| crystal | symmetry | system | measured | theory | V/N [Å³/atom] |
|---|---|---|---|---|---|
| silver zinc gallium selenide (AgZn2GaSe4) | #121 | uniaxially strained by -1.2% along [110] | - | r²SCAN | 23.7 |
| In4AsP3 | #221 | uniaxially strained by +2% along [110] | - | GFN1-xTB (tight binding) | 19.9 |
| rubidium silver gold sulfide (RbAg2AuS2) | #12 | biaxial ε∥ = -1.6%, (010) plane | - | PBEsol | 26.9 |
| intermetallic ZnRh2In | #225 | - | - | MACE-MPA-0 (machine-learned potential) | 15.5 |
| intermetallic Zr4CoCu | #65 | - | - | r2SCAN+rVV10 | 18.5 |
| intermetallic SrCaRh3Zn | #160 | - | - | PBEsol | 17.9 |
| ScAgO2 | P63/mmc | at 4 GPa | - | PET-OMAD-S (machine-learned potential) | 13.1 |
| AlAuSe2O8 | #12 | - | - | r²SCAN | 14.9 |
| TiNi2Al3 | P4/mmm | - | - | HSE06 | 13.2 |
| calcium cobalt ruthenium germanide (CaCoRuGe2) | #119 | - | - | vdW-DF3-opt1 | 16.8 |
| Cs3TeF | #221 | - | - | PBEsol | 38.2 |
| GeSiO4 | #109 | - | - | PET-OMat-S+D3(BJ) (machine-learned potential) | 8.7 |
| Pb5Se3Te2 | #71 | - | - | MACE-MPA-0 (machine-learned potential) | 32.4 |
| half-Heusler PtHfGe | - | - | - | LDA | 18.5 |
| magnesium zinc germanide (Mg3Zn5Ge4) | #215 | - | - | r2SCAN+D3(BJ)-ATM | 18.6 |
| zinc vanadium oxide (ZnVO3) | #63 | - | - | r2SCAN+D3(BJ)-ATM | 13.8 |
| vanadium copper rhenium arsenide (V4CuRe3As4) | #107 | - | - | PET-MAD-S 1.6 (machine-learned potential) | 14.5 |
| ZnMn2SnO6 | R3 | - | - | HSE06 | 10.9 |
| NaLiSn2F6 | R3 | - | - | MS0 | 15.3 |
| δ-Al3Pd2 | - | - | - | AM05 | 15.7 |
| α-As2Te3 | C2/m | -2% biaxial strain in the (001) plane | unstrained As2Te3 (C2/m): volume 28.47 Å³/atom (diffraction) | HSE06+D3 | 27.8 |
| intermetallic Ga3Al2Bi5 | #5 | - | - | r²SCAN | 32.2 |
| InGaAl2P4 | Amm2 | - | - | r²SCAN | 21.6 |
| TaZr2Se4Te2 | #12 | - | - | r²SCAN | 28.2 |